First-principles data

tetragonal PtNi2Cu2Al5 in P4mm, no. 99 by PBEsol (remark: without LO-TO splitting) -> highest phonon wavenumber at q = 0 (without LO–TO splitting) 370 cm⁻¹
trigonal PbMoF6 in P312, no. 149, uniaxially strained by -1.5% along [0001] by sX-LDA -> max. atomic spin moment ms 1.803 μB
TlI-type SnS by HSE06 -> calculated lowest direct bandgap 1.223 eV [experiment: SnS (orthorhombic, Pnma): smallest direct gap = 1.3 eV]
tetragonal Rb2TeO2F4 in I4/m, no. 87 by r2SCAN -> me* 0.90 m0
tetragonal Pb4MgSe2Te3 in I4mm, no. 107 by HISS -> calculated energy band gap 1.02 eV
trigonal Ta3V7FeAl in P3m1, no. 156 by r2SCAN -> N(E) within ~0.4 eV of EF 0.948 states/eV per atom
NbRu4Al3 in Cmmm, -0.8% biaxial strain in the (100) plane by r2SCAN -> N(E) within ~0.2 eV of EF 0.406 states/eV per atom, strain energy 2.547 meV atom⁻¹, half-trace of the in-plane stress tensor (compression negative) -3.712 GPa
CaFe2BiO6 in R3, no spin by r2SCAN -> N(E) within ~0.2 eV of EF 1.290 states/eV per atom, energy difference E − E(FM start) 1199 meV per Fe atom
monoclinic La2CoSiGe in Cm, no. 8 by PET-OMat-S (machine-learned potential) -> cell volume per atom 22.8 A^3/atom
BaAl2HfO6 in P4/mmm by r2SCAN -> cell volume per atom 10.4 A^3/atom
rhombohedral V3WS6 in R3, no. 146, lattice parameters set to Nb3WS6 values by PBEsol -> magnetization M 0.30 μ_B/atom
La2Pd4Al3Si in P-4m2, on the lattice of La2Pd4Ga3Si by r2SCAN -> ⟨dNN⟩ 2.673 Å, Al-site bond distance averaged over the first neighbor shell 2.520 Å
orthorhombic GeSi5 in C222, no. 21 by PBEsol -> me* 0.32 m0
Ga2Al4P5As in P3m1, -1.5% biaxial strain in the (0001) plane by GFN1-xTB (tight binding) -> strain energy 4.351 meV atom⁻¹, half-trace of the in-plane stress tensor (compression negative) -2.323 GPa
rhombohedral KNbO3 in R3m, no. 160 by r2SCAN (remark: doubtful) -> reciprocal of the direction-averaged inverse hole effective mass 1.690 m0
trigonal CoAuCu3In in P3m1, no. 156 by r2SCAN -> formation energy per atom 0.07 eV per atom
hexagonal CaBi2TiO6 in P-6m2, no. 187 by PBEsol -> cell volume per atom 14.9 A^3/atom
monoclinic Mg3WN4 in C2/m, no. 12 by MACE-MPA-0 (machine-learned potential) -> cell volume per atom 12.8 A^3/atom
tetragonal MgAu5Ag2 in I4/mmm, no. 139 by PET-OMAD-S (machine-learned potential) -> modulus of rigidity (Hill average) 36.75 GPa, Hill Young's modulus EH 100.7 GPa, elastic modulus C11 166.4 GPa, elastic modulus C12 110.0 GPa, elastic modulus C13 110.8 GPa, elastic modulus C33 165.7 GPa
tetragonal ordered Mg0.5Cd0.5Y3Al2 in P4/mmm, no. 123 by MACE-MPA-0 (machine-learned potential) -> cell volume per atom 24.8 A^3/atom
triclinic C10H12N2O4 in P-1, no. 2 by r²SCAN+D3(BJ) -> a-axis lattice constant 4.879 Å, length of lattice vector b 6.259 Å, c-axis length 8.029 Å, crystallographic density Dx 1.555 g/cm3, ⟨dNN⟩ 1.132 Å [experiment: a = 4.954, b = 6.419, c = 8.418 Å (single crystal, 294 K, single-crystal X-ray diffraction, on the paper's own axes)]
orthorhombic ordered Ge2.5Si0.5C2 in Imm2, no. 44 by r²SCAN+rVV10 -> N(E) within ~0.2 eV of EF 0.222 states/eV per atom
hexagonal Ge4SiC3 in P-6m2, no. 187 by r²SCAN+rVV10 -> formation energy per atom 1.25 eV per atom
tetragonal Ta2RhAuCo2Cd2 in P-4m2, no. 115, (110) plane strained biaxially by +3% by PBEsol -> magnetization M 0.12 μ_B/atom